| crystal | symmetry | system | theory | remark | result | experiment |
|---|---|---|---|---|---|---|
| rhombohedral SrSnF₆ | R3̄m | - | DFT (LDA) | - | volume 13 Å³ per atom | - |
| monoclinic Be₂Zn₄S₂TeSe₃ | C2 | - | DFT (r2SCAN) | - | volume 21 Å³ per atom | - |
| orthorhombic Sb₂GeO₅ | Cmc2₁ | - | DD-PBE0 | - | theoretical band gap 4.1 eV | - |
| Zn4BiTeSBr | I-4m2 | - | r2SCAN+SOC | - | density of states within about 0.2 eV of the Fermi energy 0.256 states/eV per atom | - |
| monoclinic Cu₂Br₃Cl | Pm | cell parameters taken from Ag₂Br₃Cl | rVV10 | without LO-TO splitting | highest phonon wavenumber at q = 0 (without LO–TO splitting) 228 cm-1 | - |
| orthorhombic BaAu₂PbTe₄ | I222 | cell parameters taken from BaAu₂GeTe₄ | hybrid DFT (HSE06) | - | lowest q = 0 optical phonon frequency ν_opt (minus sign if imaginary) 16.08 cm-1 | - |
| trigonal strontium dichloride (SrCl₂) | P3̄m1 | - | DD-RSH-CAM | - | theoretical band gap 8.4 eV | SrCl2 (Fm-3m): band gap = 7.5 eV (Cl K and L2) |
| rhombohedral Ga₂Al₂P₃Sb | R3m | - | DFT (r2SCAN) | doubtful: the gap is so narrow that the bands may be inverted | hole effective mass mh* harmonically averaged over directions 0.261 m_0 | - |
| AgCd2AlSe4 | I-42m | - | optB88-vdW | - | heat of formation -0.6 eV per atom | - |
| tetragonal In₅PAs₄ | I4̄m2 | - | PBEsol+D3(BJ) | - | heat of formation -0.1 eV per atom | - |
| InGa2AlAs4 | Amm2 | -3% uniaxial strain along [100], other dimensions held | hybrid DFT (HSE06) | - | theoretical lowest direct band-gap energy E_dir 1.143 eV; strain energy per atom 9.298 meV atom⁻¹; uniaxial stress (tension positive) -4.194 GPa | - |
| In6N2P3As | P3m1 | - | MACE-MPA-0 (machine-learned potential) | without LO-TO splitting | highest phonon wavenumber at q = 0 (without LO–TO splitting) 498 cm-1 | - |
| marcasite-type ruthenium dinitride | - | pressure: 6 GPa | DFT (PBEsol) | - | lowest q = 0 optical phonon frequency ν_opt (minus sign if imaginary) 200.2 cm-1 | - |
| monoclinic Zn₃NCl₂I | Pm | - | DFT (r2SCAN) | doubtful | hole effective mass mh* harmonically averaged over directions 0.510 m_0 | - |
| tetragonal CuIn₃Sb₂Te₂ | P4̄m2 | - | SOGGA | - | heat of formation -0.1 eV per atom | - |
| Ti8Fe3Ni | P422 | - | DFT (PBEsol) | - | lowest q = 0 optical phonon frequency ν_opt (minus sign if imaginary) 115.6 cm-1 | - |